DFT results

Task: estimate the PBE result for FeHf(BO3)2 in R-3, No. 148.
Answer: net spin moment 0.40 μ_B/atom

Task: estimate the r²SCAN result for intermetallic Zr3Ti2PtSn3 in P63/mcm, No. 193.
Answer: largest atom-resolved magnetic moment 0.76 μ_B, magnetization 0.13 T, absolute value of the spin polarization at E_F 11 % and energy of the lowest non-ferromagnetic order relative to the ferromagnetic state 4.7 meV per magnetic atom

Q: What does r2SCAN linear response, Monte Carlo give for ordered Rb0.5K0.5PdF3 in P4/mmm, No. 123?
A: The linear-response Néel temperature T_N is 799 K.

Task: estimate the DD-r2SCANH with spin-orbit coupling result for CdInAlTe4 (cadmium indium aluminum telluride) in I-4, No. 82.
Answer: computed band gap 2.10 eV

Q: What does r²SCAN give for TbAgS2 (terbium silver sulfide) in P-421m, No. 113?
A: The density ρ is 6.24 g/cm³ and the formation energy with respect to competing phases is -16 meV per atom.

Task: estimate the r2SCAN+U result for VWO4 (vanadium tungsten oxide) in Cmmm, No. 65.
Answer: largest atom-resolved magnetic moment 1.55 μ_B, magnetization 0.53 T and energy of the lowest non-ferromagnetic order relative to the ferromagnetic state 2 meV per magnetic atom

Q: What does r²SCAN give for Na2Li2Si3O8 in I-4, No. 82?
A: The ΔE_f is -2.63 eV atom⁻¹.

Task: estimate the r²SCAN result for intermetallic Y2FeAl3 in R-3m, No. 166.
Answer: net spin moment 0.44 μ_B/atom

Q: What does r2SCAN+rVV10 give for BaAgF6 (barium silver fluoride) in P-1, No. 2?
A: The computed band gap is 0.70 eV.

Q: What does r²SCAN give for ytterbium monoxide in P63/mmc, No. 194 (non-spin-polarized)?
A: The volume is 14.0 Å³/atom.
As measured, YbO (Fm-3m) has a volume of 14.35 Å³/atom (diffraction).

Q: What does r²SCAN give for LaMn3Ti4O12 (lanthanum manganese titanium oxide) in Im-3, No. 204?
A: The volume is 10.8 Å³/atom.

Q: What does r2SCAN+U give for KDy2NiO5 (potassium dysprosium nickel oxide) in P21/c, No. 14 (remark: 4f moments left out; the magnetic order is undecided)?
A: The largest atom-resolved magnetic moment is 0.82 μ_B, the magnetization is 0.00 T and the energy of the lowest non-ferromagnetic order relative to the ferromagnetic state is -0.3 meV per magnetic atom.

Task: estimate the r²SCAN result for SrNi2Al9 in P6/mmm.
Answer: volume 17.5 Å³/atom

Q: What does r²SCAN give for thorium diboride in P6/mmm, No. 191?
A: The net spin moment is 0.00 μ_B/atom.

Task: estimate the r²SCAN result for intermetallic LaPtBe4 in P-6m2, No. 187.
Answer: volume 14.3 Å³/atom

Task: estimate the r2SCAN+rVV10 result for KRuO3 (potassium ruthenium oxide) in R-3, No. 148.
Answer: density ρ 4.36 g/cm³, formation energy with respect to competing phases 19 meV per atom and cohesive energy of the solid 4.66 eV atom⁻¹

Q: What does r2SCAN+D4 give for SbTeF in P63mc, No. 186?
A: The density ρ is 5.68 g/cm³ and the formation energy with respect to competing phases is 139 meV per atom.

Q: What does r2SCAN+rVV10 give for Bi2CuO4Br in P4/mbm, No. 127?
A: The net spin moment is 0.00 μ_B/atom.

Task: estimate the r²SCAN result for intermetallic YPdZn2 in Cmcm, No. 63.
Answer: formation energy with respect to competing phases 19 meV per atom and electronic density of states at the Fermi level N(E_F) 0.55 per eV per atom

Q: What does PBE give for Mn2O3Br in R-3m?
A: The largest atom-resolved magnetic moment is 2.95 μ_B, the magnetization is 0.57 T, the absolute value of the spin polarization at E_F is 100 % and the energy of the lowest non-ferromagnetic order relative to the ferromagnetic state is -69 meV per magnetic atom.

Q: What does r²SCAN give for ScPtAs (scandium platinum arsenide) in F-43m, No. 216?
A: The ΔE_f is -1.25 eV atom⁻¹.

Task: estimate the r2SCAN+U+rVV10 result for LiMnO(AsO4) in P-1, No. 2.
Answer: largest atom-resolved magnetic moment 2.46 μ_B, magnetization 0.00 T and energy of the lowest non-ferromagnetic order relative to the ferromagnetic state -18 meV per magnetic atom

Task: estimate the r²SCAN result for intermetallic GdMgZn2 in Fm-3m, No. 225.
Answer: bulk modulus B_0 64 GPa

Q: What does r²SCAN give for intermetallic NbFe2Co4Al in P4/mmm, No. 123?
A: The volume is 12.3 Å³/atom.